DFT results

| Crystal | Symmetry | Case | Method | Remark | Work function [eV] | experimental value |
|---|---|---|---|---|---|---|
| TaW | Cmmm, no. 65 | (010) surface plane, thickness t = 11.6 Å | vdW-DF-cx | - | 4.45 | - |
| bismuth arsenide | C2/m, no. 12 | (100) surface plane, thickness t = 7.2 Å | DFT-PBE | - | 4.32 | - |
| orthorhombic platinum silicide | - | (010) surface plane, thickness t = 9.0 Å | r²SCAN+rVV10 | - | 5.12 | PtSi (Pnma): work function = 5.4 eV (300 K) |
| L12 PtCu3 | - | (111) surface plane, thickness t = 10.8 Å | optB88-vdW | - | 5.31 | - |
| B1 lead(II) sulfide | - | (110) surface plane, thickness t = 6.3 Å | optB86b-vdW | - | 4.45 | PbS (Fm-3m): work function = 4.8 eV |
| RuPdSi2 | P21 | (001) surface, 14.2 Å film | DFT-PBEsol | - | 4.75 | - |
| Mn2IrPt | C2/m, no. 12 | (001) surface plane, thickness t = 4.3 Å | DFT-r2SCAN | not the ground state | 4.63 | - |
| L12 TiPd3 | Pm-3m, no. 221 | (111) surface plane, thickness t = 8.9 Å | DFT-PBEsol | - | 5.10 | - |
| ordered Hf0.5Ti0.5Si | Pmn21, no. 31 | (100) surface plane, thickness t = 3.7 Å | vdW-DF-cx | - | 3.99 | - |
| WMo | P4/mmm | (110) surface, 4.5 Å film | WC | - | 4.37 | - |
| 1T-vanadium disulfide | P-3m1, no. 164 | 2D form, 2-layer | r²SCAN+D3(BJ) | - | 5.62 | - |
| B20 iron monosilicide | - | (001) surface plane, thickness t = 4.4 Å | DFT-PBEsol | doubtful | 4.64 | - |
| CoSn2 | I4/mcm | (101) surface, 4.1 Å film | DFT-PBE | - | 4.36 | - |
| NiCu5 | Cmmm, no. 65 | (010) surface plane, thickness t = 5.3 Å | DFT-PBEsol | - | 4.79 | - |
| Pd5PtGe3 | Amm2, no. 38 | (010) surface plane, thickness t = 17.3 Å | DFT-PBEsol | - | 4.77 | - |
| PtNi3 | C2/c, no. 15 | (001) surface plane, thickness t = 7.3 Å | RPBE | - | 4.91 | - |
| RuCoAl2 | P21, no. 4 | (001) surface plane, thickness t = 9.3 Å | DFT-PBE | - | 4.51 | - |
| Ga6Se5S | - | Cl atom occupying a Se lattice site (site 5 of 5) in a sheet, 1 in every 15 substituted | PBE+D3(BJ) | doubtful | 3.58 | - |
| TiW | Cmmm, no. 65 | (100) surface plane, thickness t = 4.7 Å | DFT (LDA) | - | 3.92 | - |
| PtNiSe2 | R3m, no. 160 | 2D form, 2-layer | DFT (LDA) | doubtful | 5.27 | - |
| Ag2NiSn | Pmn21, no. 31 | (100) surface plane, thickness t = 9.1 Å | DFT-PBEsol | - | 4.60 | - |
| zirconium ditelluride | P-3m1, no. 164 | 2D form, 3-layer | PBE+rVV10L | - | 4.94 | - |
| WGeSi | I4mm, no. 107 | (110) surface plane, thickness t = 6.9 Å | DFT-PBEsol | - | 4.40 | - |
| molybdenum phosphide | - | (10-10)-cut slab, thickness of about 14 Å, with substitution of the outermost P by As | BLYP | - | 4.23 | - |
| ZrNiSi2 | Pmn21, no. 31 | (010) surface plane, thickness t = 5.7 Å | DFT-PBE | - | 3.44 | - |
| B2 cobalt aluminide | Pm-3m, no. 221 | (110) surface plane, thickness t = 8.0 Å | DFT-PBE | - | 4.85 | - |
| TaMo2S5Se | Cm, no. 8 | 2D form, 2-layer | r²SCAN+rVV10 | doubtful | 6.05 | - |
| 2H-tantalum(IV) sulfide | P63/mmc, no. 194 | 2D form, 2-layer | DFT-PBE | - | 6.03 | TaS2 (P63/mmc): work function = 5.6 eV |
| AgAl | R-3m, no. 166 | (11-20) surface plane, thickness t = 7.3 Å | PBE+D3(BJ) | - | 4.41 | - |
| NbSi2C3 | P3m1 | (11-20) surface, 7.9 Å film | DFT-PBEsol | - | 4.23 | - |
| PdBiSb | P-1, no. 2 | (110) surface plane, thickness t = 9.4 Å | DFT-PBE | - | 3.83 | - |
| ordered TiSTe0.25Se0.75 | - | Cl atom occupying a Se lattice site in a sheet, 1 in every 9 substituted | DFT-PBEsol | doubtful | 5.35 | - |